HSE run on Cs2AgGaBr6 [P2_1/m] finished: calculated band gap = 3.1 eV
r²SCAN run on YB8 [R-3m] finished: calculated band gap = 0.0 eV
r2SCAN+U run on MnFeRe2O8 [P1] finished: calculated band gap = 0.6 eV
r²SCAN run on tetragonal Rh2CoSb finished: calculated band gap = 0.0 eV
GW (G0W0 from HSE06) run on LiTlTeCl6 [P312], start: HSE06 finished: calculated band gap = 4.3 eV
HSE run on SbAs3S6 [P1] finished: calculated band gap = 2.6 eV
GGA-PBE run on Rb2PtI6 [Fm-3m] finished: calculated band gap = 0.5 eV [observed: band gap 1.33 eV (powder)]
HSE run on LuHBr2 [Immm] finished: calculated band gap = 4.0 eV
HSE run on Na2Pb2S3 [C2/c] finished: calculated band gap = 2.0 eV
HSE run on OsI3 [Pmmn] finished: calculated band gap = 1.1 eV
evGW0 run on K3As [P6_3/mmc] finished: calculated band gap = 1.1 eV
r2SCAN+U run on Fe3TiO6 [P1] finished: calculated band gap = 0.8 eV
HSE run on Ag3BiS2Cl2 [R-3m] finished: calculated band gap = 1.4 eV
HSE run on RbMn2I3Br2 [C2] finished: calculated band gap = 4.6 eV
DD-RSH-CAM with spin-orbit coupling run on PbSe [Cmcm] finished: calculated band gap = 0.8 eV [observed: PbSe (cubic, Fm-3m): band gap 0.28 eV]
GGA-PBEsol run on Mn6P2N [C2/m] finished: calculated band gap = 0.0 eV
r²SCAN run on NaZnBeF5 [C2/c] finished: calculated band gap = 5.7 eV
r2SCAN+rVV10 run on Pb4SnTe5 [R-3m] finished: calculated band gap = 0.8 eV [observed: Pb0.8Sn0.2Te (alloy, Fm-3m): band gap 0.21 eV (300 K, p-type, electrolyte contact, near-surface region, capacitance-voltage extrapolation)]
r²SCAN run on CaBe2Ge2-type GdIr2Si2 finished: calculated band gap = 0.0 eV
GW (G0W0 from HSE06) run on Ba2O(O2) [P4/mmm] finished: calculated band gap = 3.5 eV
r2SCAN+U run on MoOF2 [P2/m] finished: calculated band gap = 0.7 eV
HSE run on LiTaO3 [Pnna] finished: calculated band gap = 4.7 eV [observed: LiTaO3 (R3c): band gap 4.7 eV]
DD-r2SCANH run on Li2TiN2 [P-3m1] finished: calculated band gap = 1.9 eV
GGA-PBE run on Mn3P3N8 [R-3m] finished: calculated band gap = 0.0 eV